First-principles data

Ca2SnGeSe4 [P2/m], -1.5% biaxial strain in the (001) plane by HSE06 => computed bandgap energy 1.55 eV
CaLaPdZn2 [Imm2, #44], biaxially strained by +1.2% in the (100) plane by PBEsol => softest optical mode frequency at q = 0 (negative if unstable) 75.90 cm-1
Zn3Mg [P63/mmc, #194], with the lattice vectors of Zn3Al by PBEsol+SOC => near-Fermi-level density of states (DOS, window half-width ≈ 0.2 eV) 0.304 states/eV per atom
Hf2SnS4Se2 [P-3m1, #164], +1.8% shear deformation between [0001] and [1-100] by rVV10 => E(ε) − E(0) 0.178 meV atom⁻¹, τ 0.129 GPa
HfWNb2C4 [Pmmm, #47] by optPBE-vdW => ΔEf -0.57 eV/atom
Pt5Se6Te4 [P3m1, #156], at 1.5 GPa by rVV10 => softest optical mode frequency at q = 0 (negative if unstable) 22.97 cm-1
FePt2Ni [P4/mmm], +1% biaxial strain in the (001) plane, other dimensions held by EAM (force field) => softest optical mode frequency at q = 0 (negative if unstable) 100.1 cm-1
ZrIrAgAl [F-43m, #216] by mBEEF => ΔEf -0.61 eV/atom
Na3ClF2 [P-3m1, #164] by r2SCAN (remark: doubtful) => hole effective mass mh* harmonically averaged over directions 1.181 m₀
SnS2 [Fd-3m], -3.6% uniaxial strain along [001], other dimensions held by WC => computed minimum direct band gap 1.039 eV [measured: unstrained SnS2 (P-3m1): smallest direct gap 2.88 eV (optical measurement)]
NaScAg2Cl6 [R3, #146], biaxially strained by +1.5% in the (0001) plane by PBEsol => average volume per atom 23.4 Å3/atom
Ga5PAsSb3 [R3m, #160], [11-20] axis strained by +1.5%, remaining dimensions unchanged by PBEsol (remark: without LO-TO splitting) => highest Γ-point phonon frequency 334 cm-1
Hf2MoRu [P4/mmm, #123] by OFR2 => average volume per atom 17.2 Å3/atom
TaHfS3Se [P3m1], on the lattice of VHfS3Se by MS2 => near-Fermi-level density of states (DOS, window half-width ≈ 0.2 eV) 0.398 states/eV per atom
Mg2ZnCd3Se4Te2 [P1, #1] by optB88-vdW (remark: doubtful: it includes the strain energy of another functional's geometry) => mixing enthalpy with respect to Cm MgZn2Se2Te and Cm MgCd2Se2Te 0.996 meV atom⁻¹
W5Fe [P4/mmm, #123] by PBEsol => bulk modulus B0 301 GPa
Li3SbSe4 [I-42m] by HSE06 => computed bandgap energy 2.47 eV
WMoSiN [Pmm2, #25] by PBEsol (remark: without LO-TO splitting) => highest Γ-point phonon frequency 537 cm-1
InAl4N2P3 [R3m, #160] by SOGGA11 => ΔEf -0.54 eV/atom
Hg2CdTe3 [Imm2, #44] by PET-OMAD-S (machine-learned potential) => ΔEf -0.21 eV/atom
Cs4AuAgAs2 [C2/m, #12] by PBEsol+D3(BJ) => ΔEf -0.50 eV/atom
CaSb2TiO6 [R3, #146] by PBEsol => Voigt–Reuss–Hill shear modulus 19.88 GPa, polycrystalline Young's modulus (Hill) 52.50 GPa, elastic stiffness coefficient c11 121.3 GPa, elastic stiffness coefficient c12 86.36 GPa, elastic stiffness coefficient c13 14.18 GPa, elastic stiffness coefficient c33 49.33 GPa
EuP2O4I [P4/mmm, #123] by r2SCAN (remark: without LO-TO splitting) => highest Γ-point phonon frequency 507 cm-1
Mn5Ni [P-62m, #189] by LAK => computed bandgap energy 0.00 eV
MgPb2Sn2Se5 [R3m, #160] by rMS-RPBEl => ΔEf -0.53 eV/atom
Rh2PdZn3 [P4/mmm, #123], biaxially strained by +1% in the (100) plane by PET-OMat-S (machine-learned potential) (remark: without LO-TO splitting) => highest Γ-point phonon frequency 211 cm-1
Ta3NbW2Cu2 [Pmm2] by PET-OMat-S (machine-learned potential) => Voigt–Reuss–Hill shear modulus 75.49 GPa, polycrystalline Young's modulus (Hill) 200.8 GPa, VRH Poisson's ratio 0.330, longitudinal wave speed cL in a polycrystal 4.534 km/s, S-wave velocity of the polycrystalline material 2.285 km/s, ΘD (elastic) 301.3 K
ZnHfN2 [P3m1, #156] by AM05 => average volume per atom 11.8 Å3/atom
chalcopyrite AuInTe2 by Hartree-Fock => average volume per atom 36.5 Å3/atom
Co2Ni3Cu [P4/mmm] by r2SCAN => total magnetic moment per atom 0.94 μB/atom
GaAl3As2Bi2 [Cm] by PBEsol => Voigt–Reuss–Hill shear modulus 27.51 GPa, polycrystalline Young's modulus (Hill) 70.50 GPa, frequency of the highest optical mode at Γ in the computed cell 342.3 cm-1, VRH Poisson's ratio 0.281, longitudinal wave speed cL in a polycrystal 4.051 km/s, S-wave velocity of the polycrystalline material 2.235 km/s
Sr2N2Cl [C2/c, #15], with the lattice vectors of Ba2N2Cl by PBEsol => near-Fermi-level density of states (DOS, window half-width ≈ 0.2 eV) 0.474 states/eV per atom